Q: What does PBE give for cubic lithium bismuthide (-1.2% (001) biaxial strain)?
A: The volume is 19.3 Å³/atom.

Task: estimate the MACE-MPA-0 (machine-learned potential) result for monoclinic Sc₂YLuO₆ in #6.
Answer: volume 13.6 Å³/atom

Task: estimate the Stillinger-Weber (force field) result for orthorhombic HgZn₃Te₄ in #38 (-2% uniaxial strain parallel to [010]).
Answer: volume 29.4 Å³/atom

Task: estimate the PBEsol result for RuWO5 in Amm2 (+1.5% biaxial strain in the (010) plane).
Answer: volume 13.1 Å³/atom

Q: What does PBEsol give for cubic AgAu₂Pt in #216?
A: The volume is 16.4 Å³/atom.

Task: estimate the revPBE+D3(BJ) result for trigonal ZnGeN₂ (zinc germanium nitride) in #156 (+0.8% (10-10) biaxial strain).
Answer: volume 11.8 Å³/atom
Measurements on unstrained ZnGeN2 (Pna21) find a volume of 11.40 Å³/atom (diffraction).

Q: What does MACE-MPA-0 (machine-learned potential) give for Hf4WC5 in R-3m?
A: The volume is 12.1 Å³/atom.

Task: estimate the PET-MAD-S 1.6 (machine-learned potential) result for tetragonal BaCdAsF in #129.
Answer: volume 23.5 Å³/atom